Calculated properties

We ran DFT-r2SCAN on As3PSc4 (space group #65) and found that its a-axis lattice constant is 7.691 angstrom, its b is 10.88 angstrom, its c-axis length is 3.841 angstrom, its density is 4.503 g/cm³, its mean nearest-neighbor separation is 2.704 angstrom and its shortest As–neighbor distance in the first coordination shell is 2.718 angstrom. We ran DFT-r2SCAN on Sn5GeSi3C3 (space group Cm) and found that its a-axis lattice constant is 6.672 angstrom, its b is 11.55 angstrom, its c-axis length is 6.770 angstrom, its density is 5.297 g/cm³, its mean nearest-neighbor separation is 2.228 angstrom and its lattice parameter β (conventional cell) is 109.1 deg. In experiments on Y6WO12 (R-3), a = 9.751, c = 9.332 Å (diffraction). In experiments on Y6WO12 (Fm-3m), the density is 6000 kg/m³, or 6 g/cm³. We ran DFT-HSE06 on Y6WO12 (space group R-3) and found that its a-axis lattice constant is 9.743 angstrom, its c-axis length is 9.310 angstrom, its density is 5.918 g/cm³, its mean nearest-neighbor separation is 2.087 angstrom, its shortest W–neighbor distance in the first coordination shell is 1.927 angstrom and its distance from tungsten to the furthest atom in its first coordination sphere is 1.927 angstrom. When InYTe2 (space group Cm) is calculated with DFT-PBEsol, the a-axis lattice constant is 7.421 angstrom, the b is 4.286 angstrom, the c-axis length is 8.526 angstrom, the density is 5.873 g/cm³, the mean nearest-neighbor separation is 3.129 angstrom and the average distance from Y to its 6 nearest neighbors is 3.058 angstrom. When NiSi2 (Fm-3m) is measured, the density is 4.83 g/cm³. When NiSi2 (space group Cmce) is calculated with DFT-r2SCAN, the a-axis lattice constant is 10.12 angstrom, the b is 5.472 angstrom, the c-axis length is 5.474 angstrom, the density is 5.034 g/cm³ and the mean nearest-neighbor separation is 2.343 angstrom. Experiment gives unstrained SZn (4H, P63mc) a = 3.81, c = 12.45 Å. Experiment gives unstrained SZn (β, hexagonal 6mm, P63mc) a density of 4.1 g/cm³ (single crystal). We ran DFT-r2SCAN on 4H-SZn (+2.4% [11-20] uniaxial strain) and found that its a-axis lattice constant is 3.804 angstrom, its c-axis length is 12.41 angstrom, its density is 4.094 g/cm³, its mean nearest-neighbor separation is 2.335 angstrom, its shortest S–neighbor distance in the first coordination shell is 2.335 angstrom and its distance from sulfur to the furthest atom in its first coordination sphere is 2.348 angstrom. We ran rVV10 on SSe5Sn3 (space group #146) and found that its a-axis lattice constant is 6.758 angstrom, its c-axis length is 18.06 angstrom, its density is 5.460 g/cm³, its mean nearest-neighbor separation is 2.720 angstrom and its average distance from Se to its 3 nearest neighbors is 2.778 angstrom. Measurements on F3KZn (cubic perovskite, Pm-3m) at ambient pressure find a density of 4.024 g/cm³ (295 K, X-ray density). Measurements on F3KZn (perovskite, Pm-3m) at ambient pressure find a = 4.06 Å (cubic perovskite cell). When perovskite F3KZn (at 5 gigapascals) is calculated with DFT-HSE06, the a-axis lattice constant is 4.003 angstrom, the density is 4.180 g/cm³, the mean nearest-neighbor separation is 2.167 angstrom, the shortest K–neighbor distance in the first coordination shell is 2.831 angstrom, the distance from potassium to the furthest atom in its first coordination sphere is 2.831 angstrom and the volume change is -5.508 %. When Al4As5Ga (space group #44) is calculated with DFT-r2SCAN, the a-axis lattice constant is 4.017 angstrom, the b is 20.07 angstrom, the c-axis length is 5.672 angstrom, the density is 4.011 g/cm³ and the mean nearest-neighbor separation is 2.457 angstrom. We ran DFT-r2SCAN on CdO6PtSn2 (space group #65) (at 1.5 gigapascals) and found that its a-axis lattice constant is 7.474 angstrom, its b is 10.32 angstrom, its c-axis length is 3.236 angstrom, its density is 8.523 g/cm³, its mean nearest-neighbor separation is 2.061 angstrom and its shortest Sn–neighbor distance in the first coordination shell is 2.068 angstrom. When MnCo2Ga3 (space group P4/mmm) (-3.6% biaxial strain in the (110) plane) is calculated with DFT-r2SCAN, the a-axis lattice constant is 2.775 angstrom, the c-axis length is 9.178 angstrom, the density is 8.994 g/cm³, the mean nearest-neighbor separation is 2.415 angstrom, the shortest Mn–neighbor distance in the first coordination shell is 2.543 angstrom and the distance from manganese to the furthest atom in its first coordination sphere is 2.775 angstrom. When BiMgRb (space group #129) is calculated with DFT-HSE06, the a-axis lattice constant is 4.977 angstrom, the c-axis length is 8.738 angstrom, the density is 4.891 g/cm³, the mean nearest-neighbor separation is 3.260 angstrom, the shortest Rb–neighbor distance in the first coordination shell is 3.770 angstrom and the distance from rubidium to the furthest atom in its first coordination sphere is 4.015 angstrom. We ran DFT-r2SCAN on CuPd3Pt2 (space group #123) and found that its a-axis lattice constant is 2.765 angstrom, its c-axis length is 11.34 angstrom, its density is 14.80 g/cm³, its mean nearest-neighbor separation is 2.686 angstrom and its average distance from Cu to its 12 nearest neighbors is 2.660 angstrom. We ran DFT-r2SCAN on Ni2ZnGe (space group Fm-3m) and found that its a-axis lattice constant is 5.736 angstrom, its density is 8.988 g/cm³ and its mean nearest-neighbor separation is 2.484 angstrom. We ran DFT-r2SCAN on MnGa (space group P213) and found that its a-axis lattice constant is 4.876 angstrom, its density is 7.144 g/cm³, its mean nearest-neighbor separation is 2.582 angstrom, its shortest Mn–neighbor distance in the first coordination shell is 2.582 angstrom and its distance from manganese to the furthest atom in its first coordination sphere is 3.005 angstrom. When Pb5S4Te (space group #166) (ε_biax = -1% in the (11-20) plane) is calculated with DFT-HSE06, the a-axis lattice constant is 4.271 angstrom, the c-axis length is 52.09 angstrom, the density is 7.754 g/cm³, the mean nearest-neighbor separation is 2.982 angstrom, the shortest Te–neighbor distance in the first coordination shell is 3.184 angstrom and the distance from tellurium to the furthest atom in its first coordination sphere is 3.195 angstrom.